* orthorhombic PtSi, neutral oxygen interstitial (O_i), 32-atom host supercell: PBEsol largest shift of a host atom 0.756 Å
* HfZrSe2Te2 (space group P3m1), neutral Zr vacancy, 24-atom cell: r2SCAN+D3(BJ) (remark: doubtful: the cell, or its vacuum, may be too small for this result) density of states within about 0.4 eV of the Fermi level 0.189 states/eV per atom
* (1 1 1) cubic RhAl3 surface (space group No. 221), 4.4 Å thick film: LDA (remark: doubtful: it includes the strain energy of another functional's geometry) surface energy 1.10 J/m2
* SnS2, neutral tin-site vacancy (V_Sn) in a sheet, 36-atom host supercell: PBE electron affinity 5.45 eV
* monoclinic ZrPtS4 (space group No. 10): HSE06@PBE calculated band gap 1.37 eV
* YGa2 (space group P6/mmm), neutral Y vacancy, 24-atom cell, Ga-rich: RPBE (remark: doubtful: it includes the strain energy of another functional's geometry) formation energy 1.83 eV
* Y2CdSe4 (space group I41/amd): PBEsol calculated widest gap near the Fermi level 0.490 eV, calculated gap between filled and empty levels 0.490 eV
* W2MoS5Se, isolated sheet: PBE (remark: doubtful) electron affinity 4.14 eV
* trigonal MnFeNi (space group No. 156): LDA density of states within about 0.2 eV of the Fermi level 1.268 states/eV per atom, mean Fermi velocity 2.831 10⁵ m/s
* tetragonal CsKAgBiI2Br4 (space group No. 119): PBEsol formation energy -1.13 eV/atom
* (11-20) rhombohedral PbCdSTe surface (space group No. 160), 4.3 Å thick film: RPBE ionization potential 5.23 eV
* MoTe2, isolated sheet: PBEsol electron affinity 3.75 eV
* monoclinic ZnGeN2 (space group No. 14): r2SCAN volume 11.9 Å³/atom [lab value: ZnGeN2 (Pna21): volume 11.40 Å³/atom (diffraction)]
* CuAu-ordered AlGaAs2 (space group P-4m2): PBE density 4.329 g/cm³, mean distance to the nearest neighbour 2.483 Å, mean distance from Al to its 4 nearest neighbours 2.480 Å, mean distance from Ga to its 4 nearest neighbours 2.491 Å
* cristobalite-like BPO4, germanium substituting for phosphorus (Ge_P), on 1 of 5 sublattice sites: SevenNet-0 (machine-learned potential) substitution energy 4.11 eV
* fcc Fe (space group No. 225): PW91 magnetic moment 0.96 μB/atom [lab value: Fe (fcc, Fm-3m): saturation moment per atom 2.5 μB (film, metastable fcc, epitaxial, high-spin, lattice constant 3.65 A)]
* orthorhombic HfZrTi2N4 (space group No. 65), tungsten substituting for hafnium (W_Hf), on 1 of 4 sublattice sites: MACE-MPA-0 (machine-learned potential) substitution energy 3.23 eV
* monoclinic Zn2Al5 (space group No. 12), neutral zinc-on-aluminum antisite defect (Zn_Al) (next to 10 Al and 2 Zn), 35-atom host supercell: LDA density of states within about 0.4 eV of the Fermi level 0.381 states/eV per atom
* orthorhombic Cs2AgAuO2 (space group No. 69): PBE electron effective mass 0.35 m_e
* trigonal ZrSnS4 (space group No. 164): PBE+D3(BJ) lattice constant a 3.651 Å, lattice constant c 23.02 Å
* rhombohedral ordered Sc0.5In0.5N (space group No. 166): r2SCAN electron effective mass 0.72 m_e
* Ga2AlAs3, slab model of the (11-20) surface, ~8 Å thick ({110} of the parent cubic lattice), outermost As replaced by Sb: PBEsol electron affinity 4.10 eV
* Na2SeO4 (space group Fddd), neutral Se vacancy, 28-atom cell: r2SCAN mean outward shift of the defect site's first shell of neighbours -0.371 Å, largest shift of a host atom 0.372 Å
* (1 0 0) orthorhombic TiSiO4 surface (space group No. 65), 9.4 Å thick film: HSE06 calculated band gap 2.09 eV
* rhombohedral Sb2SeTe2 (space group No. 160), isolated sheet, 1-layer: PBE+D3 calculated band gap 0.86 eV [lab value: bulk Sb2SeTe2 (alloy, R-3m): band gap 0.24 eV (300 K, infrared transmission)]
* orthorhombic Mg3AsSb (space group No. 25), neutral arsenic-site vacancy (V_As), 30-atom host supercell, chemical potentials taken from the elemental phases: PBE+D3 (remark: doubtful: it includes the strain energy of another functional's geometry) formation energy 3.08 eV
* (11-20) trigonal SrAl2Si2 surface (space group No. 164), 8.4 Å thick film: PBE ionization potential 3.66 eV
* tetragonal Ni3Fe (space group No. 139): PBE density of states within about 0.4 eV of the Fermi level 0.921 states/eV per atom, spin polarisation near the Fermi level -57.72 %, largest spin moment on one atom 2.841 μB [lab value: Ni3Fe (Cu3Au type, Pm-3m): ordered moment 2.97 μB (for Fe, ordered, neutron diffraction)]
* AlB2-type TaB2, tungsten substituting for tantalum (W_Ta), on 1 of 8 sublattice sites: r2SCAN density of states within about 0.4 eV of the Fermi level 0.299 states/eV per atom
* orthorhombic Ag3Sb (space group No. 59), +2% biaxial strain in the (010) plane: PBEsol lattice constant a 4.893 Å, lattice constant b 5.790 Å, lattice constant c 5.356 Å [lab value: Ag3Sb (Pmmn): a = 4.85, b = 5.99, c = 5.24 Å (diffraction, on the paper's own axes)]
* rhombohedral Ge2MoCrTe6 (space group No. 146): PBE (remark: doubtful: it includes the strain energy of another functional's geometry) formation energy 0.00 eV/atom
* MgS (space group P63mc), (10-10) surface, 3.4 Å film: HSE06@PBE calculated smallest direct gap 4.689 eV